Computed values

Calculations on InKTe₂ in I4/mcm with r2SCAN yield a lattice parameter a of 8.730 Å and a lattice parameter c of 7.388 Å. In experiments on InKTe2 (I4/mcm), a = 8.52, c = 7.39 Å. With HSE06, we obtain for Li3VO4 in P2/c a heat of formation of -2.38 eV/atom.